DFT results

formula; space group; system; functional; result; expt.
orthorhombic TiWO₅ (titanium tungsten oxide); No. 31; -1.6% isotropic strain within the (001) plane; PET-OMat-S (machine-learned potential); "E_strain 8.291 meV per atom; average of the two in-plane principal stresses (tension taken as positive) -6.447 GPa"; -
wurtzite InP; -; -; PBE; bulk modulus B 60 GPa; InP (F-43m): bulk modulus = 71 GPa (from measured elastic constants)
defect chalcopyrite ZnGa2S4; I-4; -; PET-OMat-S (machine-learned potential); volume per atom 21.6 Å^3/atom; -
monoclinic Pt-Cu-Al compound Pt₂CuAl₅; No. 6; at the lattice parameters of Ni₂CuAl₅; PBE; electronic density of states near the Fermi level (within about 0.2 eV) 0.303 states/eV per atom; -
PbHfO3; P4mm; -0.8% uniaxial strain along [001]; PET-OMat-S (machine-learned potential); volume per atom 14.5 Å^3/atom; unstrained PbHfO3 (Pbam): volume = 14.12 Å³/atom (diffraction)
tetragonal BaO₃Ti; -; -; PW91; calculated VBM–CBM gap 1.76 eV; band gap = 3.3 eV (perovskite, approximate)
NbMoS₄ (niobium molybdenum sulfide); -; two-dimensional crystal, uniaxial strain ε_yy = +0.75%, y in-plane and ⊥ shortest lattice vector; r2SCAN; electronic density of states near the Fermi level (within about 0.2 eV) 0.432 states/eV per atom; -
tetragonal ordered GaTe₀.₅S₀.₅; No. 123; -; PET-OMat-S (machine-learned potential); volume per atom 22.6 Å^3/atom; -
trigonal Ag₂CeAs₂ (silver cerium arsenide); No. 164; -1% isotropic strain within the (101̄0) plane; PET-OMat-S+D3(BJ) (machine-learned potential); "E_strain 2.105 meV per atom; average of the two in-plane principal stresses (tension taken as positive) -1.611 GPa"; -
monoclinic GeO₈TiZr₂; No. 8; (100) in-plane biaxial strain of +3%, no out-of-plane cell relaxation; r2SCAN; "mean distance to the closest neighbouring atom 1.912 Å; shortest Ti–X distance (X in the first shell) 1.816 Å; maximum first-shell bond length around titanium 2.535 Å"; -
GeS₂Sb₂Te₂; -; two-dimensional crystal, biaxial in-plane strain ε = +0.8%; rVV10; lowest zone-center optical phonon frequency (negative if imaginary) 29.23 cm⁻¹; -
monoclinic PbHfH₆ (lead hafnium hydride); No. 12; -; PET-MAD-S 1.6 (machine-learned potential); enthalpy of formation 0.09 eV per atom; -